Simulation summary

HfZr2WN4 (space group P2/m); LDA (remark: doubtful: it includes the strain energy of another functional's geometry); ΔEf: -1.72 eV atom⁻¹
Ca3AlO4F (space group I4/mcm, no. 140); HSE06; computed minimum vertical band gap: 6.890 eV; directional harmonic mean hole mass ⟨1/mh*⟩⁻¹: 1.743 m_e
TiRu3 (space group P63/mmc, no. 194); PBEsol; calculated density: 10.58 g/cc; average nearest-neighbor distance: 2.644 Å; lattice constant a: 5.462 Å; c lattice constant: 4.264 Å; average distance from the Ti site to its 12 nearest neighbors: 2.688 Å
Cu2ZnGeSe4 (space group I-4); r2SCAN; directional harmonic mean hole mass ⟨1/mh*⟩⁻¹: 0.154 m_e; highest Γ-point phonon frequency of the simulation cell: 255.8 cm^-1
molybdenum dinitride (space group P-6m2, no. 187), biaxial ε∥ = +0.75%, (0001) plane; PBEsol+DMFT; long-time d-shell moment in the paramagnet (maximum over sites): 0.000 μ_B; max. instantaneous d moment: 1.668 μ_B
AlSbSe3 (space group C2/m, no. 12); r²SCAN+D3(BJ); ΔEf: -0.54 eV atom⁻¹
Pt2CuAl (space group P4/mmm, no. 123); PBEsol; resistivity–mean free path product in the basal plane: 24.50 10⁻¹⁶ Ω m²; ρλ along the c-axis: 16.51 10⁻¹⁶ Ω m²
ordered ScSi1.5Ge0.5 (space group R-3m, no. 166); MACE-MPA-0 (machine-learned potential) (remark: doubtful: the cell is unstable against strain in DFT); bulk modulus: 77 GPa
SrPb4Se4S (space group Immm); r²SCAN+rVV10+SOC; ΔEf: -0.94 eV atom⁻¹
rubidium magnesium trichloride (space group Pm-3m, no. 221); r2SCAN; lowest zone-centre optic mode frequency (negative when imaginary): 73.77 cm^-1; average high-frequency dielectric constant: 2.708; n_avg (long-wavelength limit, mean over directions): 1.646; refractive index difference ne − no: 0.000
β-lutetium disilicate; LDA; computed VBM–CBM gap: 4.62 eV [measured: optical gap = 7.15 eV (10 K, exciton peak in synchrotron VUV luminescence excitation)]
Zr3Ge3N8 (space group R-3m, no. 166); PBEsol; mean atomic volume: 11.8 Å³/atom